DFT results

r2SCAN+rVV10 gives BaCa2Sb2 (P-3m1) a net magnetic moment μ of 0.0 μ_B/atom.
r2SCAN+rVV10 predicts that ScPO4·2H2O (P21/c) has a net magnetic moment μ of 0.0 μ_B/atom.
r²SCAN predicts that Sr2(O2)F2 (C2/m) has a net magnetic moment μ of 0.0 μ_B/atom.
r²SCAN gives MnNiSi2 (P21) a net magnetic moment μ of 0.0 μ_B/atom.
r²SCAN predicts that PrPd2P2 (I4/mmm) (remark: 4f moments left out) has a net magnetic moment μ of 0.0 μ_B/atom. Experiment gives PrPd2P2 (I4/mmm) a saturation moment per atom of 0.42 μB (ThCr2Si2-type tetragonal, single crystal, 2 K, SQUID magnetization).
r²SCAN gives SrMnN2 (Pbca) a net magnetic moment μ of 0.0 μ_B/atom.
r2SCAN+rVV10 predicts that antimony trioxide (Fd-3m) has a net magnetic moment μ of 0.0 μ_B/atom.
r²SCAN gives Ta3Si2 (P4/mbm) a net magnetic moment μ of 0.0 μ_B/atom.
r2SCAN+rVV10 predicts that ZnGaAsS (Pmn2_1) has a net magnetic moment μ of 0.0 μ_B/atom.
OFR2 predicts that HfCr2 (Fd-3m) has a net magnetic moment μ of 0.0 μ_B/atom.
r²SCAN predicts that Pt7Cu (Fm-3m) has a net magnetic moment μ of 0.0 μ_B/atom.
r²SCAN gives popovite (Cu5O2(AsO4)2) a net magnetic moment μ of 0.0 μ_B/atom.
r2SCAN+rVV10 predicts that Tl2SnSb2Se6 (P-3) has a net magnetic moment μ of 0.0 μ_B/atom.
r2SCAN+rVV10 predicts that CuC6H10O4N2·2H2O (P2_1) has a net magnetic moment μ of 0.0 μ_B/atom.
r²SCAN gives Ba2BiIrO6 (R-3) a net magnetic moment μ of 0.0 μ_B/atom.
r2SCAN+rVV10 gives RbInTe2 (I4/mcm) a net magnetic moment μ of 0.0 μ_B/atom.
r²SCAN gives scandium zirconate (P-1) a net magnetic moment μ of 0.0 μ_B/atom.
r2SCAN+rVV10 gives (NO)(BrF4) (I4cm) a net magnetic moment μ of 0.0 μ_B/atom.
r2SCAN0 gives ScGeTe4 (C2/m) a net magnetic moment μ of 0.0 μ_B/atom.
r²SCAN predicts that Al2SiTe (I-42d) has a net magnetic moment μ of 0.0 μ_B/atom.
r²SCAN gives ordered W0.875Mo0.125 (R-3m) a net magnetic moment μ of 0.0 μ_B/atom.
r2SCAN+rVV10 predicts that CeMgPt (P-62m) (remark: the magnetic order is undecided) has a net magnetic moment μ of 0.4 μ_B/atom.
r²SCAN predicts that Ta2V3C4 (C2/m) has a net magnetic moment μ of 0.0 μ_B/atom.
r²SCAN predicts that Ti5O2 (C2/c) has a net magnetic moment μ of 0.0 μ_B/atom.